DFT-PBE gives Ta3Mo3N4 in P4mm (-0.5% uniaxial strain along [110]) a mean atomic volume of 11.7 Å³/atom.
DFT-PBE predicts that K2NiF4-type distrontium ruthenate ((100) biaxial strain, ε = +2%) (remark: doubtful) has a total magnetic moment per atom of 0.04 Bohr magnetons per atom.
DFT-PBE predicts that monoclinic In$_{2}$AlAsSb$_{2}$ in Pm ((010) biaxial strain, ε = +1%) has an energy difference ΔE with respect to the unstrained lattice of 1.760 meV per atom and an average in-plane normal stress (+ tensile, − compressive) of 0.888 GPa.
When Cd0.5Zn0.5S0.5Se0.5 (wurtzite, P63mc) is measured, the band gap is 2.45 eV (film, 300 K, optical transmission). PBE+rVV10L predicts that CdZnSSe in P-6m2 (on the lattice of GeZnSSe) has a calculated E$_{g}$ of 0.82 eV.
DFT-r2SCAN gives β-LiPb in Pm$\bar{3}$m (remark: without LO-TO splitting) a highest-frequency Γ mode without LO–TO splitting of 250 1/cm.
In experiments on Zn0.75Mg0.25S (alloy, P63mc), the band gap is 3.95 eV (film, 300 K, optical transmission). DFT-r2SCAN gives cubic MgZn$_{3}$S$_{4}$ in Pm$\bar{3}$m a calculated E$_{g}$ of 0.18 eV.
HSEsol predicts that trigonal Ga$_{2}$AlSbAs$_{2}$ in P3m1 (-3% strain along [11$\bar{2}$0], no Poisson relaxation) (remark: doubtful: the step to a band edge, which was taken from another method's bands, may not hold here) has a calculated E$_{g}$ of 0.00 eV.
DFT-PBE gives tetragonal Sc$_{5}$N$_{4}$P in I4/m ((001) biaxial strain, ε = +1.5%) a density of electronic states g(E) within roughly 0.2 eV on either side of the Fermi level of 0.062 states/eV per atom, an energy difference ΔE with respect to the unstrained lattice of 6.343 meV per atom and an average in-plane normal stress (+ tensile, − compressive) of 5.216 GPa.
PBE+D3 gives rhombohedral CuInNF in R3m a density of electronic states g(E) within roughly 0.2 eV on either side of the Fermi level of 0.228 states/eV per atom and a mean carrier speed at the Fermi energy of 1.920 10⁵ m/s.
PET-OMat-S+D3(BJ) (machine-learned potential) predicts that monoclinic Hf$_{3}$ZrS$_{8}$ in C2/m (under uniaxial strain of -0.8% in the [001] direction) has an energy difference ΔE with respect to the unstrained lattice of 0.557 meV per atom and a uniaxial stress (tension positive) of -1.021 GPa.
DFT (LDA) gives orthorhombic GeSi$_{2}$O$_{6}$ in C222 a mean atomic volume of 14.4 Å³/atom.
DFT-PBE gives orthorhombic MnRh$_{3}$Pd$_{3}$P$_{4}$ in Amm2 a calculated k-mesh bandgap (can be wider than the actual bandgap, values under 0.1 eV given as 0) of 0.00 eV.
PET-MAD-S 1.6 (machine-learned potential) gives rhombohedral SnSi$_{6}$C$_{7}$ in R3m (under uniaxial strain of +3% in the [11$\bar{2}$0] direction) an energy difference ΔE with respect to the unstrained lattice of 11.67 meV per atom and a uniaxial stress (tension positive) of 11.10 GPa.
In experiments on unstrained Cu3TeS3Cl (R3m), a = 7.35, c = 10.387 Å (diffraction). DFT-PBEsol predicts that rhombohedral Cu$_{3}$TeS$_{3}$Cl in R3m ((0001) biaxial strain, ε = +2%) has a cell parameter a of 7.425 Å, a c-axis length of 9.992 Å, a ρ$_{calc}$ of 4.698 g/cm³, an avg. NN distance r$_{NN}$ of 2.305 Å, a d$_{min}$(Cl–first shell) of 2.446 Å and a longest Cl–neighbour distance in the first coordination sphere of 2.446 Å.
r²SCAN+D4 predicts that cubic InB$_{3}$N$_{4}$ in P$\bar{4}$3m has a B$_{0}$ of 283 GPa.
DFT-PBE predicts that monoclinic Pd$_{3}$Bi$_{2}$Se$_{2}$ in C2/m ((100) biaxial strain, ε = +1%) has a density of electronic states g(E) within roughly 0.4 eV on either side of the Fermi level of 0.348 states/eV per atom, an energy difference ΔE with respect to the unstrained lattice of 0.685 meV per atom and an average in-plane normal stress (+ tensile, − compressive) of 0.637 GPa.
DFT-r2SCAN predicts that hexagonal CoCu in P$\bar{6}$m2 ((10$\bar{1}$0) biaxial strain, ε = +0.75%) has a density of electronic states g(E) within roughly 0.2 eV on either side of the Fermi level of 0.524 states/eV per atom, a mean carrier speed at the Fermi energy of 5.310 10⁵ m/s, a spin polarisation in the vicinity of the Fermi level of -45.84 % and a highest spin moment of any atom of 1.872 μB.
DFT (LDA) gives hexagonal TiHfSi in P6$_{3}$/mmc a calculated E$_{g}$ of 0.00 eV.
DFT-PBEsol gives orthorhombic Nb$_{2}$CuAl in Pmmm ((001) biaxial strain, ε = +1%) a softest optical mode frequency at q = 0 (negative if unstable) of 105.5 1/cm.
Stillinger-Weber (force field) gives a 2D form of MoSeTe (under an in-plane biaxial strain of +0.5%) an energy difference ΔE with respect to the unstrained lattice of 0.620 meV per atom and an average in-plane stress (tensile positive) of 0.574 N/m.
rev-vdW-DF2 predicts that rhombohedral GeSi$_{2}$C$_{2}$ in R3m (pressurized to 6 GPa) has a calculated E$_{g}$ of 0.00 eV.
Experiment gives In2Ni9Ho (P4/mbm) a = 8.197, c = 4.81 Å (YNi9In2 type). DFT-PBE gives In2Ni9Ho in P4/mbm a cell parameter a of 8.213 Å and a c-axis length of 4.825 Å.
rev-vdW-DF2 gives InGaSe2 in P63mc (-1.5% biaxial strain in the (0001) plane) an energy difference ΔE with respect to the unstrained lattice of 3.694 meV per atom and an average in-plane normal stress (+ tensile, − compressive) of -1.407 GPa.
PW91 predicts that cubic CaIn in Pm$\bar{3}$m (+2% strain along [111], no Poisson relaxation) has a density of electronic states g(E) within roughly 0.2 eV on either side of the Fermi level of 0.498 states/eV per atom, a mean carrier speed at the Fermi energy of 8.868 10⁵ m/s, an energy difference ΔE with respect to the unstrained lattice of 2.668 meV per atom and a uniaxial stress (tension positive) of 1.408 GPa.
DFT-PBEsol gives Pb3MgSnS5 in I4mm (+3% biaxial strain in the (100) plane) a calculated E$_{g}$^dir of 0.459 eV.
DFT (LDA) predicts that PbMgSe2 in P-6m2 has a mean atomic volume of 31.9 Å³/atom.
WC gives cubic MnGa$_{4}$ in Im$\bar{3}$m (remark: doubtful: it includes the strain energy of another functional's geometry) a formation energy per atom of -0.18 eV/atom.
DFT-PBEsol predicts that rhombohedral LiSbTe$_{2}$ in R$\bar{3}$m has a C13 of 25.62 GPa, a C33 of 54.68 GPa and a C44 of 27.13 GPa.
GFN1-xTB (tight binding) gives Ga4PAs2Sb in Pm (-2.4% biaxial strain in the (001) plane) a mean atomic volume of 24.0 Å³/atom.
PBE0@PBE predicts that rhombohedral SrZrN$_{2}$ in R$\bar{3}$m has a calculated E$_{g}$ of 1.84 eV.
DFT (LDA) gives rhombohedral AgInO$_{3}$ in R3m a density of electronic states g(E) within roughly 0.2 eV on either side of the Fermi level of 0.287 states/eV per atom.
PET-OMat-S (machine-learned potential) predicts that monoclinic Mg$_{2}$CdZnTe$_{4}$ in Pm has a B$_{0}$ of 36 GPa.